DFT results

formula	symmetry	system	experimental value	method	atomic volume [Å³/atom]
rhombohedral TiNiSi₄	R3̄m, No. 166	uniaxially strained by -4.5% along [11̄00]	-	SevenNet-0 (machine-learned potential)	14.9
cubic ordered Sn₀.₃₇₅Si₀.₆₂₅	P4̄3m, No. 215	uniaxially strained by +1.2% along [111]	-	GFN1-xTB (tight binding)	25.7
hexagonal Ge₃C	P6₃mc, No. 186	(0001) biaxial strain, ε = +1.5%	-	GFN1-xTB (tight binding)	19.0
tetragonal TiO₂	P4₂/nmc, No. 137	-	TiO2 (P42/mnm): volume = 10.41 Å³/atom (diffraction)	PET-OMAD-S+D3(BJ) (machine-learned potential)	9.4
tetragonal Cu₂ZnO₄	I4₁/amd, No. 141	-	-	SevenNet-0 (machine-learned potential)	11.7
hexagonal WN	P6̄m2, No. 187	uniaxially strained by +1% along [11̄00]	unstrained WN (P-6m2): volume = 10.23 Å³/atom (diffraction)	DFT (PBEsol)	10.2
trigonal NbCrCN	P3m1, No. 156	-	-	DFT (PBE)	9.9
B1 PbS	-	-	volume = 26.15 Å³/atom (diffraction)	DFT (PBEsol)	25.7
ZrCd2	Fd-3m	-	-	DFT (PBEsol)	20.5
tetragonal ZnSe	P4/nmm, No. 129	-	ZnSe (F-43m): volume = 22.76 Å³/atom (diffraction)	PBE+D3(BJ)	21.4
GaAl2As3	I-4m2	+1% uniaxial strain along [001]	-	GFN1-xTB (tight binding)	22.5
cubic LiMgPtSn	F4̄3m, No. 216	-	volume = 16.36 Å³/atom (diffraction)	DFT (r2SCAN)	16.8